DFT results

Fe$_{2}$AlSn (P4/mmm) by r2SCAN → atomic volume 14.9 Å^3/atom
Co$_{3}$NiAlSi$_{3}$ (P1), (010) surface, spin-unpolarized by r2SCAN → surface energy 2.03 J m⁻²
ZrNbMn4 (R3m) by r2SCAN+rVV10 → maximum local magnetic moment 3.08 Bohr magnetons, μ_0M_s 0.57 T, Fermi-level spin polarization magnitude 24 %
scandium oxide bromide (Pmmn) by r2SCAN+D4 → formation energy -3.08 eV per atom
MgInSiN$_{3}$ (Cc) by r2SCAN → atomic volume 12.1 Å^3/atom
Ba$_{2}$Sm$_{2}$ZnMn$_{2}$TiO$_{11}$ (P1) by r2SCANh → atomic volume 12.6 Å^3/atom
ZnCr$_{2}$O$_{2}$(PO$_{4}$)$_{2}$ (P2$_{1}$/c) by r2SCAN+U → atomic volume 10.8 Å^3/atom
NiSb$_{3}$O$_{6}$ (Cmmm) by r2SCAN+U+rVV10 → maximum local magnetic moment 1.66 Bohr magnetons, μ_0M_s 0.00 T, Fermi-level spin polarization magnitude 0.00 %, E(lowest non-FM order) − E(FM) -5 meV per magnetic atom
CoSbO2(PO4) (P-1) by PET-OMat, harmonic, on a structure that the potential relaxed and DFT didn't → wavenumber of the lowest-lying q = 0 optical phonon computed with an ML potential (negative for an unstable mode) 76 cm-1, MLIP highest zone-center phonon frequency without the non-analytical correction 1122 cm-1, lowest cell-doubling zone-boundary phonon frequency (MLIP, imaginary modes shown as negative) 45 cm-1, largest imaginary phonon frequency from a machine-learning potential (given as negative, 0 if none) 0 cm-1, maximum phonon frequency (machine-learning potential) 1189 cm-1, MLIP-predicted mean phonon wavenumber 426 cm-1
Ni$_{2}$MnGeO$_{6}$ (R$\bar{3}$) by r2SCAN+U → magnetization M 0.10 Bohr magnetons per atom
Nb$_{2}$Fe$_{3}$Al (P6$_{3}$/mmc), (11$\bar{2}$0) surface by r2SCAN → WF 4.18 eV
pyrite-type nickel diphosphide by r2SCAN → atomic volume 13.4 Å^3/atom [experiment: NiP2 (C2/c): volume = 14.59 Å³/atom (diffraction)]
RhIr$_{2}$S$_{4}$ (Fd$\bar{3}$m) by HSE06 → theoretical band-gap energy 0.76 eV
Ga$_{2}$O$_{2}$(SeO$_{3}$) (P$\bar{1}$) by r2SCAN+rVV10 → formation energy -1.59 eV per atom
Zn3ScN3 (P63/mmc), compare: mixture by BEEF-vdW → energy of formation ΔE$_{f}$ at the BEEF-vdW level -0.423 eV per atom, standard deviation σ$_{BEEF}$ of the formation energy E$_{f}$ 0.169 eV per atom, spread in the energy relative to the mixture of competing phases 9 meV per atom, fraction of the ensemble in which it is lower in energy than the mixture of competing phases 50 %
SnSF$_{2}$ (I$\bar{4}$m2) by r2SCAN+rVV10 → magnetization M 0.00 Bohr magnetons per atom
CoSnF$_{4}$ (P2$_{1}$/c) by r2SCAN+U+rVV10 → formation energy -2.38 eV per atom
perovskite BiCu$_{3}$Fe$_{4}$O$_{12}$, (211) surface by r2SCAN+U (remark: may be polar) → surface energy 1.31 J m⁻²
MgTi$_{3}$O$_{6}$ (R$\bar{3}$) by r2SCAN+U → formation energy -3.12 eV per atom
copper(I) borate (C2/m) by r2SCAN+rVV10 → atomic volume 13.5 Å^3/atom
InSiPS2 (P63mc) by r2SCAN+rVV10 → magnetization M 0.00 Bohr magnetons per atom
Ag$_{4}$MnO$_{3}$S (P1) by r2SCAN+rVV10 (remark: the magnetic order is undecided) → maximum local magnetic moment 4.24 Bohr magnetons, μ_0M_s 0.02 T, Fermi-level spin polarization magnitude 3 %, E(lowest non-FM order) − E(FM) -30 meV per magnetic atom
YAl$_{3}$S$_{6}$ (P2) by r2SCAN+rVV10 → formation energy -1.52 eV per atom
CuIn$_{2}$Ge$_{2}$N$_{5}$ (P2$_{1}$) by r2SCAN → atomic volume 12.7 Å^3/atom
BeSb$_{2}$ (P4$_{2}$/ncm) by r2SCAN+rVV10 → theoretical density 5.17 g cm⁻³, E$_{coh}$ per atom 3.06 eV per atom
Sr$_{2}$AsI (R$\bar{3}$m) by r2SCAN → theoretical density 4.33 g cm⁻³, E$_{hull}$ (compound itself excluded from the hull) -60 meV per atom, E$_{coh}$ per atom 3.63 eV per atom
Mn$_{2}$ZnAl (P4/mmm) by r2SCAN → theoretical band-gap energy 0.00 eV
BeGa2Te2 (Pnna) by r2SCAN+rVV10 → theoretical density 5.18 g cm⁻³, E$_{hull}$ (compound itself excluded from the hull) 60 meV per atom, E$_{coh}$ per atom 3.28 eV per atom
Sr-gehlenite (Sr$_{2}$Al$_{2}$SiO$_{7}$) (P$\bar{4}$2$_{1}$m) by r2SCAN → shear modulus of elasticity 57 GPa, elastic modulus (E) 146 GPa
Hf$_{3}$Ti$_{4}$Fe$_{16}$Sb (P$\bar{4}$3m), (111) surface by r2SCAN → surface energy 2.45 J m⁻²
Ru$_{3}$As$_{2}$ (P$\bar{4}$m2) by r2SCAN+rVV10 → atomic volume 15.4 Å^3/atom
NbMoSn$_{2}$ (Cmmm) by r2SCAN → theoretical density 6.91 g cm⁻³, E$_{hull}$ (compound itself excluded from the hull) 67 meV per atom, E$_{coh}$ per atom 4.67 eV per atom, DOS at E$_{F}$ 0.35 per eV per atom